Formula, Symmetry, Case, Theory, Remark, Result, experimental value
lanthanum lutetium oxide (La₃LuO₆), Pm, +1.8% shear strain between [001] and [010], PET-OMat-S (machine-learned potential), -, energy difference ΔE with respect to the unstrained lattice 0.706 meV atom⁻¹; shear stress 0.786 GPa, -
magnesium platinum oxide (Mg₂PtO₄), Imma, -2.25% uniaxial strain along [001], PET-MAD-S 1.6 (machine-learned potential), -, energy difference ΔE with respect to the unstrained lattice 1.586 meV atom⁻¹; tension-positive uniaxial stress -1.909 GPa, -
SnGeSi₁₀, Cm, -1.2% biaxial strain in the (010) plane, MACE-MPA-0 (machine-learned potential), -, V/N 21.5 Å³/atom, -
SnRuSe4, Cmmm, -, DFT-LDA, doubtful: it includes the strain energy of another functional's geometry, enthalpy of formation -0.03 eV per atom, -
K₂SrNiN₆O₁₂, Fm3̄, at 1.5 GPa, r2SCAN meta-GGA, -, lattice parameter along the a axis 10.31 Å; theoretical density 3.033 g cm⁻³; mean nearest-neighbour distance 1.514 Å; distance from potassium to the closest atom in its first coordination shell 2.987 Å; distance from potassium to the furthest atom in its first coordination sphere 2.987 Å; relative volume change -3.312 %, K2SrNiN6O12 (Fm-3) at ambient pressure: a = 10.49 Å
Bi4S3Te3, -, sheet, DFT (PBE), -, lowest zone-center optical phonon frequency (negative if imaginary) 30.07 cm-1, -
Al₂SiO₅, Cmcm, -, HSE06@PBE, -, theoretical VBM–CBM gap 7.66 eV, "Al2SiO5 (Pnma): band gap = 9.1 eV (single crystal, XPS valence edge plus core-level electron energy loss onset)"
CaAu2ZrSe4, I-4m2, -, PET-OMAD-S (machine-learned potential), -, enthalpy of formation -0.76 eV per atom, -
cesium manganese iron sulfide (Cs₂MnFeS₄), Imm2, -1% biaxial strain in the (001) plane, optB88-vdW, not the ground state, magnetic moment 0.53 Bohr magnetons per atom, -
Ruddlesden-Popper Sr₂TiO₄, I4/mmm, +0.75% biaxial strain in the (100) plane, PET-MAD-S 1.6+D3(BJ) (machine-learned potential), without LO-TO splitting, highest-frequency Γ mode without LO–TO splitting 560 cm-1, "unstrained Sr2TiO4 (I4/mmm): highest zone-centre phonon = 578 cm⁻¹ (powder, Raman)"
platinum antimonide (PtSb₂), Pa3̄, on the lattice of PtBi2, DFT (PBEsol), -, lowest zone-center optical phonon frequency (negative if imaginary) 65.95 cm-1, -
ordered Ga₀.₇₅Al₀.₂₅P, P3m1, "+2% uniaxial strain along [0001], other dimensions held", DFT (PBEsol), -, static dielectric constant κ 12.2, -